Simulation summary

When orthorhombic KYHf₂O₆ (No. 38) is calculated with r²SCAN, the density is 7.074 g/cm³, the mean distance to the nearest neighbour is 2.131 Å, the lattice constant a is 8.183 Å, the lattice constant b is 5.706 Å, the lattice constant c is 5.841 Å and the mean distance from the Y site to its 11 nearest neighbours is 2.738 Å. When cubic Ce₃Sn (No. 221) is calculated with GGA-PBEsol, the density is 8.720 g/cm³, the mean distance to the nearest neighbour is 3.311 Å, the lattice constant a is 4.682 Å and the mean distance from the Sn site to its 12 nearest neighbours is 3.311 Å. Experimentally, it has a = 4.927 Å (diffraction). When rhombohedral TiCu (No. 166) is calculated with GGA-PBEsol, the density is 6.687 g/cm³, the mean distance to the nearest neighbour is 2.660 Å, the lattice constant a is 2.660 Å, the lattice constant c is 13.55 Å and the shortest distance from Cu to another atom is 2.660 Å. As measured, TiCu (amorphous) has a density of 6.25 g/cm³. When monoclinic Fe₆ZnGa (No. 10) is calculated with GGA-PBE, the density is 8.009 g/cm³, the mean distance to the nearest neighbour is 2.479 Å, the lattice constant a is 2.525 Å, the lattice constant b is 7.962 Å, the lattice constant c is 4.984 Å and the β of the conventional cell is 103.4 °.